DFT results

compound & space group & method & cell volume per atom [Å3/atom] & experiment \\
\hline
Pb2MgTeO6 & Fm-3m & r2SCAN & 12.7 & volume = 12.79 Å³/atom (diffraction) \\
AgMgInF$_{6}$ & P4$_{2}$nm, No. 102 & r2SCAN & 13.9 & - \\